cubic AlGa₃N₄ (P4̄3m)
functional: DFT-PBEsol
remark: without LO-TO splitting
highest zone-center phonon frequency: 693 cm⁻¹

tetragonal GaMg₂CsSe₄ (I4̄2m)
functional: PET-OMAD-S (machine-learned potential)
remark: without LO-TO splitting
highest zone-center phonon frequency: 244 cm⁻¹

BeCu2SiSe4 (I-42m)
functional: DFT-r2SCAN
remark: without LO-TO splitting
highest zone-center phonon frequency: 506 cm⁻¹

tetragonal GaZn₂LiO₄ (I4̄2m)
functional: DFT-r2SCAN
remark: without LO-TO splitting
highest zone-center phonon frequency: 651 cm⁻¹

cubic GaInMn₆C₂ (Fm3̄m), +1% [001] uniaxial strain
functional: PET-OMat-S (machine-learned potential)
remark: without LO-TO splitting
highest zone-center phonon frequency: 656 cm⁻¹

MgZnIn4O8 (R3m)
functional: DFT-r2SCAN
remark: without LO-TO splitting
highest zone-center phonon frequency: 658 cm⁻¹

Sc3Zn2Ga (P-3m1), +1.6% biaxial strain in the (0001) plane, other dimensions held
functional: PET-OMat-S (machine-learned potential)
remark: without LO-TO splitting
highest zone-center phonon frequency: 225 cm⁻¹

A-Gd₂O₃
functional: DFT-HSE06
remark: without LO-TO splitting
highest zone-center phonon frequency: 479 cm⁻¹
experiment: Gd2O3 (Ia-3): highest zone-centre phonon 569 cm⁻¹ (powder, Raman)

monoclinic Ag₂CaBaAsP (C2/m)
functional: MACE-MPA-0 (machine-learned potential)
remark: without LO-TO splitting
highest zone-center phonon frequency: 238 cm⁻¹

tetragonal PtScY (P4/nmm)
functional: DFT-PBEsol
remark: without LO-TO splitting
highest zone-center phonon frequency: 259 cm⁻¹

BaCaIn2Al2Te8 (P422)
functional: DFT-PBEsol
remark: without LO-TO splitting
highest zone-center phonon frequency: 315 cm⁻¹

orthorhombic Ga₄NAs₃ (Pmm2), fixed Ga₄NP₃ cell
functional: DFT-PBEsol
remark: without LO-TO splitting
highest zone-center phonon frequency: 587 cm⁻¹

α-oxygen (O)
functional: HSE06+D3(BJ)
remark: without LO-TO splitting
highest zone-center phonon frequency: 1732 cm⁻¹

PNSe (P32)
functional: SevenNet-l3i5 (machine-learned potential)
remark: without LO-TO splitting
highest zone-center phonon frequency: 1130 cm⁻¹

hexagonal Ga₂PtRhTi₂ (P6̄m2), (0001) in-plane biaxial strain of +2.4%, no out-of-plane cell relaxation
functional: DFT-PBEsol
remark: without LO-TO splitting
highest zone-center phonon frequency: 287 cm⁻¹

cubic Ga₃Mg (Pm3̄m)
functional: DFT-r2SCAN
remark: without LO-TO splitting
highest zone-center phonon frequency: 232 cm⁻¹